[HSE06 hybrid DFT] tetragonal Sc2HfSnC [#123]: volume = 18.2 Å^3/atom
[GGA-PBEsol] monoclinic Ra2SrCaBr8 [#12], under uniaxial strain of +3% in the [010] direction: volume = 35.1 Å^3/atom
[SevenNet-0 (machine-learned potential)] rhombohedral RbReCl6 [#148], -1% isotropic strain within the (10-10) plane: volume = 30.2 Å^3/atom
[HSE06 hybrid DFT] monoclinic Cd2HgS2Se [#8]: volume = 26.8 Å^3/atom
[r2SCAN-L] rhombohedral ZrNb2Si2C5 [#160]: volume = 13.2 Å^3/atom
[r2SCAN+SOC] orthorhombic Ta3Ru [#71]: volume = 16.8 Å^3/atom
[PET-OMat-S (machine-learned potential)] Ge3SnO8 [Pmmm]: volume = 10.5 Å^3/atom
[r2SCAN meta-GGA] tetragonal Cd3SnSe4 [#121], under uniaxial strain of +1% in the [100] direction: volume = 31.1 Å^3/atom
[r2SCAN meta-GGA] rhombohedral Zr3N4 [#166], +1.6% isotropic strain within the (0001) plane: volume = 12.5 Å^3/atom; vs lab value: unstrained Zr3N4 (I-43d): volume 10.94 Å³/atom (diffraction)
[SCAN] Y2AgGe [Amm2]: volume = 23.8 Å^3/atom
[GGA-PBEsol] monoclinic Y2TaNbSe8 [#5]: volume = 23.9 Å^3/atom
[DFT-LDA] cubic HfFe5 [#216], at a pressure of 7.5 GPa: volume = 11.5 Å^3/atom
[optPBE-vdW] tetragonal AgHg2BSe4 [#82]: volume = 25.4 Å^3/atom
[LAK] rock-salt ScS [#225], under uniaxial strain of -0.75% in the [001] direction: volume = 18.2 Å^3/atom; vs lab value: unstrained ScS (Fm-3m): volume 17.23 Å³/atom (diffraction)
[rMS-RPBEl] tetragonal Mg3HgO4 [#123]: volume = 11.5 Å^3/atom
[AM05] La3Ge [I4/mmm]: volume = 27.7 Å^3/atom
[PET-MAD-S 1.6 (machine-learned potential)] tetragonal ZrTi5C6 [#123]: volume = 10.8 Å^3/atom
[GGA-PBEsol] monoclinic K3TlIn2I6 [#8]: volume = 42.0 Å^3/atom
[GGA-PBEsol] tetragonal Fr2AsOCl4F [#107], under uniaxial strain of -1.6% in the [001] direction: volume = 28.4 Å^3/atom
[HSE06 hybrid DFT] orthorhombic TaWMo4 [#65]: volume = 15.8 Å^3/atom
[GGA-PBEsol] monoclinic SrPbHgO2ICl [#8]: volume = 23.9 Å^3/atom
[GGA-PBEsol] tetragonal MgP [#139]: volume = 24.1 Å^3/atom
[DFT-LDA] rock-salt BaO, +1% isotropic strain within the (001) plane: volume = 20.7 Å^3/atom
[HSE06+D3(BJ)] trigonal HfSn2Te6 [#164], +2% isotropic strain within the (0001) plane: volume = 30.1 Å^3/atom
[AM05] L12 NbAl3: volume = 15.6 Å^3/atom
[r2SCAN+rVV10] tetragonal Co2B [#140]: volume = 8.5 Å^3/atom; vs lab value: volume 8.85 Å³/atom (diffraction)
[SevenNet-0 (machine-learned potential)] MnIn [P6/mmm]: volume = 19.8 Å^3/atom
[r2SCAN+D3(BJ)-ATM] CaYAgTe3 [Cmcm]: volume = 29.3 Å^3/atom
[rSCAN] cubic Nb6RuAu [#200]: volume = 17.3 Å^3/atom
[PBEsol+D3] monoclinic SnCl3 [#12], at a pressure of 2 GPa (remark: doubtful: the cells may differ in a second way, such as a distortion that only some of them made, so their differences needn't come from the stated change): volume = 25.4 Å^3/atom
[r2SCAN meta-GGA] tetragonal La2W4SiGe3C2 [#107]: volume = 16.8 Å^3/atom
[r2SCAN meta-GGA] trigonal HgZn3Se3Te [#156]: volume = 25.7 Å^3/atom